Calculations on a (110)-oriented film of Au₂Al (thickness ≈ 8 Å, In substituted for the outermost Al) with HSEsol yield a calculated band gap of 0.0 eV.
With PBEsol, we obtain for TlTaF6 (Fm-3m) a calculated band gap of 5.2 eV.
With HSE03, we obtain for a (010)-oriented surface of ScInGa₂N₄ (C2/m, monoclinic) (6.3 Å thick film) a calculated band gap of 0.9 eV.
Calculations on BaAg₂Sb₂ (P4/nmm, tetragonal) with optB88-vdW yield a calculated band gap of 0.0 eV.
With PBEsol, we obtain for the (100) surface of BaAuNiSn2 (P4/nmm) (7.0 Å film) a calculated band gap of 0.0 eV.
With HSE06, we obtain for BaCa₂Br₆ (P3̄1m, trigonal) a calculated band gap of 5.9 eV.
With LDA, we obtain for a (100)-oriented surface of IrPt₄Pd₃ (I4/mmm, tetragonal) (7.8 Å thick film) a calculated band gap of 0.0 eV.
With HSE06, we obtain for a (100)-oriented surface of Au₅Ag₄ (I4/mmm, tetragonal) (8.6 Å thick film) a calculated band gap of 0.0 eV.
With optB86b-vdW, we obtain for KNa₂AsO₄ (I4̄2m, tetragonal) a calculated band gap of 3.6 eV.
Calculations on a (100)-oriented surface of SrZn₃ (C2/m, monoclinic) (10.6 Å thick film) with HSE06 yield a calculated band gap of 0.0 eV.
With HSE06+D3(BJ), we obtain for a two-dimensional crystal of Hf₂Zr₃Se₇Te₃ (Cm, monoclinic) (N = 2 layers) a calculated band gap of 0.4 eV.
With GW (G₀W₀@r²SCAN), we obtain for a two-dimensional crystal of MgI₂ (P3m1, trigonal) (N = 2 layers) a calculated band gap of 6.0 eV.
Calculations on MnAuGa₂ (Pmma, orthorhombic) with HSE06 yield a calculated band gap of 0.0 eV.
Measurements on Pd2Bi (B8_1, P63/mmc) find a band gap of 0 eV (a metal, no gap). With HISS, we obtain for Pd₂Bi (Cmc2₁, orthorhombic) a calculated band gap of 0.0 eV.
Calculations on the (010) surface of Li3SbNi2O6 (C2/m) (13.4 Å film) with HISS yield a calculated band gap of 4.8 eV.
Calculations on MgLa₂FeSe₅S (P1, triclinic) with HSE06 yield a calculated band gap of 0.0 eV.
With r2SCAN, we obtain for a (001)-oriented surface of GeSi₂ (Pmna, orthorhombic) (d_slab = 11.0 Å, hydrogen termination) a calculated band gap of 1.1 eV.
Calculations on a (100)-oriented film of SrAg₅In (thickness ≈ 7 Å, Li substituted for the outermost Ag) with HSEsol+SOC yield a calculated band gap of 0.0 eV.
Calculations on a sheet of Co2Te2ClBr (Pmm2) (1 layer) with HISS yield a calculated band gap of 0.0 eV.
When bulk AgSbS2 (miargyrite, monoclinic, Cc) is measured, the band gap is 1.72 eV (powder, diffuse reflectance spectroscopy). With HSEsol+SOC, we obtain for the (010) surface of AgSbS2 (Pnma) (9.6 Å film) a calculated band gap of 2.1 eV.
As measured, Cu3V2O8 (P-1) has a band gap of 2.18 eV (powder, diffuse reflectance). With PBEsol+DMFT, we obtain for α-Cu₃V₂O₈ a calculated band gap of 1.9 eV.
With LDA, we obtain for a (010)-oriented surface of In₃Ga₂As₄Sb (Cm, monoclinic) (4.2 Å thick film) a calculated band gap of 1.5 eV.
Calculations on W₂SeTe₃ (P2/m, monoclinic) with rVV10 yield a calculated band gap of 0.7 eV.
With PBEsol+DMFT, we obtain for Co5PdNi6 (Cmmm) a calculated band gap of 0.0 eV.